Computed values

Formula & Symmetry & System & experiment & Theory & Remark & top zone-centre optical mode [cm-1] \\
\hline
Cd2STe & R-3m & at 2 GPa & - & rVV10 & without LO-TO splitting & 191 \\
ordered Mg$_{0.2}$Cd$_{0.8}$S & I-4m2, no. 119 & - & - & BEEF-vdW & without LO-TO splitting & 349 \\
YMg$_2$Si$_2$ & P4/mmm, no. 123 & (001) in-plane biaxial strain of -1.6% & - & PET-OMAD-S (machine-learned potential) & without LO-TO splitting & 485 \\
layered lithium cobalt oxide & R-3m & +1.2% uniaxial strain along [1-100] & unstrained LiCoO2 (rhombohedral layered, R-3m): highest zone-centre phonon = 595 cm⁻¹ (Raman spectroscopy) & r2SCAN meta-GGA & without LO-TO splitting & 605 \\